Simulation summary

Q: What does r2SCAN+rVV10 give for Sn7S5Se2 (space group C2/m)?
A: The volume is 24.9 Å³ per atom.

Q: What does DFT-LDA give for HgI (space group I4/mmm) (at 0.5 GPa)?
A: The hole mass (harmonic mean over directions) is 0.458 m_e.

Task: estimate the HSE06 hybrid DFT result for Mg4CdZnS6 (space group P2/m) (at 8 GPa).
Answer: longest distance from Mg to its first shell of neighbours 2.561 Å and change in volume -7.874 %

Q: What does GGA-PBEsol give for Sn3Cd3STe5 (space group Cm) (lattice parameters set to Sn3Ge3STe5 values)?
A: The mean distance to the nearest neighbour is 2.917 Å and the mean distance from the Cd site to its 6 nearest neighbours is 2.992 Å.

Q: What does HSE06 hybrid DFT give for IrGe (space group C2/m)?
A: The density of states within about 0.2 eV of the Fermi level is 0.258 states/eV per atom.

Task: estimate the PBEsol+DMFT result for V5Ge3 (space group P63/mcm).
Answer: largest lasting moment of a d shell in the paramagnet 0.621 μB, largest instantaneous moment of a d shell 2.031 μB and mass enhancement of the quasiparticles 1.563

Task: estimate the r2SCAN meta-GGA result for La4PTe2Se (space group P2/m).
Answer: density 6.139 g/cm³, mean distance to the nearest neighbour 3.056 Å, lattice constant a 7.635 Å, lattice constant b 4.400 Å, lattice constant c 7.833 Å and β of the conventional cell 108.9 °

Task: estimate the PET-OMat-S (machine-learned potential) result for CoPtGe8 (space group C222).
Answer: shear modulus (Hill average) 38.46 GPa, Young's modulus (Hill average) 98.40 GPa, Poisson's ratio (Hill average) 0.279, longitudinal speed of sound in a polycrystal 3.975 km/s, transverse speed of sound in a polycrystal 2.200 km/s and elastic Debye temperature 281.4 K

Task: estimate the PET-OMat-S (machine-learned potential) result for MnPt3Ni12 (space group P4/mmm).
Answer: volume 11.9 Å³ per atom

Q: What does r2SCAN meta-GGA give for GeSi6C (space group Amm2)?
A: The density of states within about 0.2 eV of the Fermi level is 0.066 states/eV per atom.

Q: What does PET-OMAD-S (machine-learned potential) give for YGa (space group Cmcm)?
A: The volume is 23.1 Å³ per atom.
Experiment gives YGa (Cmcm) a volume of 23.79 Å³/atom (diffraction).

Q: What does r2SCAN meta-GGA give for ZrTi4Ir (space group C2/m) (biaxial ε∥ = +2.25%, (001) plane)?
A: The volume is 17.7 Å³ per atom.

Q: What does DFT-LDA give for GeClF3 (space group Cmc2_1) (at 4 GPa)?
A: The volume is 14.1 Å³ per atom.

Q: What does GGA-PBEsol give for Nb3Cr2Mo4 (space group P-3m1)?
A: The elastic constant C44 is 114.5 GPa, the Poisson's ratio (Hill average) is 0.323, the longitudinal speed of sound in a polycrystal is 6.246 km/s, the transverse speed of sound in a polycrystal is 3.192 km/s and the elastic Debye temperature is 430.9 K.

Task: estimate the PET-OMat-S (machine-learned potential) result for MnFe5Ni2 (space group P4/mmm).
Answer: shear modulus (Hill average) 36.41 GPa, Young's modulus (Hill average) 100.2 GPa, highest zone-centre vibration of the computed cell 296.3 cm⁻¹ and Poisson's ratio (Hill average) 0.377

Q: What does r2SCAN meta-GGA give for RhNiP (space group P4/nmm)?
A: The formation energy is -0.71 eV per atom.